Computed values

Compound	Space group	Theory	Volume [Å³ per atom]	lab value
CsEuMgS3	Cmcm	r2SCAN+rVV10	29.1	-
Fr4TlBr5	I4	r2SCAN+rVV10	47.0	-
Sr3Hf2VO9	C2/m	r2SCAN+U	13.1	-
La3Pd20Ge6	Fm-3m	DFT (r2SCAN)	17.0	-
LaPd5Au2	I4/mmm	DFT (r2SCAN)	17.4	-
Sc6Ga2N	Fm-3m	DFT (r2SCAN)	18.8	-
LaZn2P2	P-3m1	DFT (r2SCAN)	20.1	-
Y2Ni2Sn	Immm	DFT (r2SCAN)	19.8	-
AuInGa2	R3m	DFT (r2SCAN)	21.2	-
Rb3PdH5	P4/mbm	DFT (r2SCAN)	20.0	volume 20.24 Å³/atom (diffraction)
Ag2MgGaTe4	I-4	r2SCAN+rVV10	31.1	-
MgFeRh14	P4/mmm	DFT (r2SCAN)	13.8	-